DFT results

Task: estimate the r2SCAN+D3(BJ) result for C18H24N2O4 [P-1].
Answer: V/N 8.5 Å³/atom
Measurements on C18H24N2O4 (P-1) find a volume of 9.02 Å³/atom (93 K, diffraction).

Q: What does MACE-MPA-0 (machine-learned potential) give for Mo3Ta4 [C2/m]?
A: The V/N is 17.0 Å³/atom.

Q: What does rVV10 give for carbon bisulfide [P4_2/mnm] (at 1.5 gigapascals)?
A: The V/N is 22.5 Å³/atom.

Task: estimate the PBEsol result for Ni2Co3Rh [Amm2] (under biaxial strain of -2.4% in the (001) plane).
Answer: V/N 10.7 Å³/atom

Task: estimate the r2SCAN result for In6AsSb5 [Pmm2].
Answer: V/N 34.1 Å³/atom

Q: What does PBEsol give for ZrGe3O8 [C2/m]?
A: The V/N is 10.2 Å³/atom.

Task: estimate the PBEsol result for L12 Rh3V (under biaxial strain of +0.8% in the (001) plane).
Answer: V/N 13.4 Å³/atom
In experiments on unstrained Rh3V (Pm-3m), the volume is 13.66 Å³/atom (diffraction).

Task: estimate the r2SCAN+D4 result for C4H8N2O2Se [P-1].
Answer: V/N 9.7 Å³/atom

Task: estimate the r2SCAN result for barium lithium orthosilicate [I-42m] (under biaxial strain of -2% in the (100) plane).
Answer: V/N 12.1 Å³/atom
Experimentally, unstrained Li2BaSiO4 (P63cm) has a volume of 12.55 Å³/atom (298 K, diffraction).

Q: What does HSE06 give for α-gallium sesquioxide [R-3c] (under biaxial strain of +2.4% in the (10-10) plane)?
A: The V/N is 10.0 Å³/atom.
In experiments on unstrained Ga2O3 (C2/m), the volume is 10.44 Å³/atom (273 K, diffraction).

Q: What does PBEsol give for ZnCd5MgTe7 [R3m] (-2% uniaxial strain parallel to [11-20])?
A: The V/N is 33.0 Å³/atom.

Q: What does PBEsol give for Zn2Cd3Te5 [Cm]?
A: The V/N is 31.5 Å³/atom.